Computed values

orthorhombic cesium gallium phosphide (CsGaP) [No. 71] by hybrid DFT (HSE06) -> calculated least direct gap 1.17 eV, calculated band gap with spin-orbit coupling 0.26 eV
orthorhombic rubidium zinc sulfide (Rb<sub>2</sub>Zn<sub>3</sub>S<sub>4</sub>) [No. 72] by hybrid DFT (HSE06) -> calculated least direct gap 3.83 eV, calculated band gap with spin-orbit coupling 3.81 eV
KZn4P3 [R-3m, No. 166] by hybrid DFT (HSE06) -> calculated least direct gap 1.44 eV
trigonal rubidium platinum carbide (Rb<sub>2</sub>PtC<sub>2</sub>) [No. 164] by hybrid DFT (HSE06) -> calculated least direct gap 1.79 eV
cubic Gd<sub>3</sub>Sb<sub>5</sub>O<sub>12</sub> [No. 217] by hybrid DFT (HSE06) -> calculated least direct gap 4.26 eV
CuHg2GaSe4 [I-42m] by HSE06+D3 -> calculated least direct gap 0.62 eV, calculated band gap with spin-orbit coupling 0.52 eV, density 7.21 g/cm³, energy above competing phases 16 meV/atom
pyrite-type CdS<sub>2</sub> by hybrid DFT (HSE06) -> calculated least direct gap 2.47 eV, calculated band gap with spin-orbit coupling 2.20 eV
monoclinic barium zinc vanadium oxide (Ba<sub>2</sub>ZnV<sub>2</sub>O<sub>8</sub>) [No. 14] by r2SCAN+U -> calculated least direct gap 3.95 eV
orthorhombic CdCu<sub>2</sub>SiSe<sub>3</sub>S [No. 31] by hybrid DFT (HSE06) -> calculated least direct gap 1.82 eV, calculated band gap with spin-orbit coupling 1.79 eV
theta-aluminum(III) oxide by hybrid DFT (HSE06) -> calculated least direct gap 6.88 eV; vs observed: Al2O3 (R-3c): band gap = 9.57 eV (at an unstated temperature, by vacuum ultraviolet spectroscopy)
tetragonal mercury gallium selenide (Hg<sub>5</sub>Ga<sub>2</sub>Se<sub>8</sub>) [No. 119] by hybrid DFT (HSE06) -> calculated least direct gap 0.93 eV
triclinic Na<sub>2</sub>Ni(C<sub>3</sub>H<sub>2</sub>O<sub>3</sub>N<sub>3</sub>)<sub>4</sub>·6H<sub>2</sub>O [No. 2] by hybrid DFT (HSE06) -> calculated least direct gap 4.82 eV
hexagonal perovskite Ru<sub>2</sub>CeBa<sub>3</sub>O<sub>9</sub> by DFT (r2SCAN) -> calculated least direct gap 0.24 eV
triclinic Sn<sub>5</sub>O<sub>10</sub>P<sub>2</sub> [No. 2] by hybrid DFT (HSE06) -> calculated least direct gap 3.54 eV, calculated band gap with spin-orbit coupling 3.53 eV
K2HgSnTe4 [I-42m, No. 121] by hybrid DFT (HSE06) -> calculated least direct gap 1.58 eV, calculated band gap with spin-orbit coupling 1.10 eV, density 5.31 g/cm³, energy above competing phases -8 meV/atom
monoclinic scandium indium sulfide (Sc<sub>3</sub>InS<sub>6</sub>) [No. 15] by hybrid DFT (HSE06) -> calculated least direct gap 2.29 eV, calculated band gap with spin-orbit coupling 2.25 eV
orthorhombic strontium iron oxide (Sr<sub>2</sub>Fe<sub>2</sub>O<sub>5</sub>) [No. 69] by hybrid DFT (HSE06) -> calculated least direct gap 3.29 eV; vs observed: Sr2Fe2O5 (Ima2): band gap = 2.0 eV (film, optical transmission edge)
Tm2TeO6 [P42/mnm] by hybrid DFT (HSE06) (remark: 4f levels left out) -> calculated least direct gap 4.80 eV
tetragonal lanthanum cobalt oxide (La<sub>2</sub>CoO<sub>4</sub>) [No. 138] by hybrid DFT (HSE06) -> calculated least direct gap 2.92 eV
orthorhombic potassium strontium phosphide (KSrP) [No. 62] by hybrid DFT (HSE06) -> calculated least direct gap 2.18 eV, calculated band gap with spin-orbit coupling 2.18 eV, density 2.73 g/cm³, energy above competing phases -38 meV/atom
Na2AlRhO4 [C2/m] by hybrid DFT (HSE06) -> calculated least direct gap 3.68 eV
rhombohedral ordered ZnSe<sub>0.8</sub>S<sub>0.2</sub> [No. 160] by hybrid DFT (HSE06) -> calculated least direct gap 2.51 eV, calculated band gap with spin-orbit coupling 2.37 eV; vs observed: ZnSe0.8S0.2 (P63mc): band gap = 2.84 eV (nanostructure, UV-vis absorption edge)
trigonal calcium magnesium copper phosphide (Ca<sub>3</sub>Mg<sub>2</sub>Cu<sub>2</sub>P<sub>4</sub>) [No. 164] by DFT (r2SCAN) -> calculated least direct gap 1.56 eV
tetragonal BeCu<sub>2</sub>GeTe<sub>4</sub> [No. 82] by hybrid DFT (HSE06) -> calculated least direct gap 0.99 eV, calculated band gap with spin-orbit coupling 0.45 eV
triclinic SiAsS [No. 2] by r2SCANh -> calculated least direct gap 2.66 eV, calculated band gap with spin-orbit coupling 2.00 eV, density 3.03 g/cm³
orthorhombic TlCl (thallium monochloride) [No. 63] by hybrid DFT (HSE06) -> calculated least direct gap 3.06 eV, calculated band gap with spin-orbit coupling 2.81 eV; vs observed: TlCl (CsCl structure, Pm-3m): band gap = 3.25 eV (4.2 K, indirect, X6+ to R6-); TlCl (Pm-3m): smallest direct gap = 3.42 eV
monoclinic Sm<sub>2</sub>Sn<sub>2</sub>O<sub>7</sub> (samarium stannate) [No. 14] by hybrid DFT (HSE06) (remark: 4f levels left out) -> calculated least direct gap 3.90 eV
tetragonal ordered Mg<sub>0.25</sub>Cd<sub>0.25</sub>Zn<sub>0.5</sub>Te [No. 82] by DFT (r2SCAN) -> calculated least direct gap 1.89 eV
tetragonal BeCu<sub>2</sub>SiTe<sub>4</sub> [No. 82] by hybrid DFT (HSE06) -> calculated least direct gap 1.78 eV, calculated band gap with spin-orbit coupling 1.27 eV, density 5.57 g/cm³, energy above competing phases -13 meV/atom
LiLa4CoO8 [Cmmm] by hybrid DFT (HSE06) -> calculated least direct gap 3.75 eV
Ga4SnSb2Te [I-42m] by hybrid DFT (HSE06) -> calculated least direct gap 0.66 eV, calculated band gap with spin-orbit coupling 0.44 eV, density 5.41 g/cm³, energy above competing phases 18 meV/atom
monoclinic yttrium zirconium oxide (YZrO<sub>3</sub>) [No. 5] by hybrid DFT (HSE06) -> calculated least direct gap 1.24 eV, calculated band gap with spin-orbit coupling 1.20 eV